Calculated properties

| formula | symmetry | system | theory | remark | result | expt. |
|---|---|---|---|---|---|---|
| Ge2SbAsTe5 | P3m1, No. 156 | - | rev-vdW-DF2 | - | lattice parameter along the a axis 4.213 Å; unit cell dimension c 16.89 Å; density ρ 6.269 g/cc; mean nearest-neighbor separation 2.957 Å; distance from antimony to the closest atom in its first coordination shell 3.005 Å; maximum first-shell bond length around antimony 3.178 Å | - |
| cubic Rb2SiF6 | Fm-3m | +1% uniaxial strain along [001] | GGA-PBEsol | - | electron band mass 0.53 m_0 | - |
| MoNbSi | P-62m, No. 189 | - | GGA-PBE | - | density ρ 7.737 g/cc; mean nearest-neighbor separation 2.570 Å; lattice parameter along the a axis 6.946 Å; unit cell dimension c 3.343 Å; average distance from the Mo site to its 4 nearest neighbors 2.534 Å | - |
| ordered WS0.75Se1.25 | P3m1, No. 156 | ordering with P3m1 symmetry, 25% of pairs unlike | GGA-PBE | - | theoretical band-gap energy 0.62 eV | - |
| Pd4S | P-42_1c, No. 114 | - | r²SCAN | - | enthalpy of formation -0.22 eV per atom | formation enthalpy -68 kJ/mol (298 K, thermochemical tables) |
| Pt2CdZn | P4/mmm | - | GGA-PBE | - | lowest zone-center optical phonon frequency (negative if imaginary) 69.59 cm⁻¹ | - |
| CdZrO3 | R3c | -3% uniaxial strain along [1-100] | GGA-PBEsol | - | average volume per atom 12.8 Å³ per atom | - |
| ordered Sn0.25Si0.75 | P-4m2, No. 115 | biaxial ε_∥ = +1%, (110) plane | GGA-PBEsol | - | average volume per atom 23.5 Å³ per atom | - |
| BiNaO2 | P6_3/mmc, No. 194 | - | GGA-PBEsol | doubtful: it includes the strain energy of another functional's geometry | enthalpy of formation -1.16 eV per atom | - |
| In2GaAs3 | I-4m2 | +2.4% biaxial strain in the (001) plane | PBE+D3(BJ) | - | average volume per atom 27.1 Å³ per atom | - |
| In2Ag2SeTe3 | Pm, No. 6 | ordering with Pm symmetry, 50% of pairs unlike | PET-MAD-S 1.6 (machine-learned potential) | - | average volume per atom 32.5 Å³ per atom | - |
| SnZnPAs | Pmm2, No. 25 | uniaxial strain ∥ [010]: +1% | GGA-PBE | - | lattice parameter along the a axis 4.123 Å; b 4.173 Å; unit cell dimension c 5.773 Å; density ρ 4.848 g/cc; mean nearest-neighbor separation 2.473 Å; distance from arsenic to the closest atom in its first coordination shell 2.481 Å | - |
| NbZrC2 | R-3m, No. 166 | uniaxial strain ∥ [0001]: -0.75% | optB88-vdW | - | theoretical band-gap energy 0.00 eV | - |
| SnRuBa2O6 | Fm-3m, No. 225 | - | MACE-MPA-0 (machine-learned potential) | - | enthalpy of formation -2.05 eV per atom | - |
| BaSrMn2O6 | Fm-3m | - | PET-OMat-S (machine-learned potential) | not the ground state | lowest zone-center optical phonon frequency (negative if imaginary) 32.20 cm⁻¹ | - |
| Pb8S3Se3Te2 | Pm | - | rev-vdW-DF2 | doubtful | m_h* (harmonic average over directions) 0.267 m_0 | - |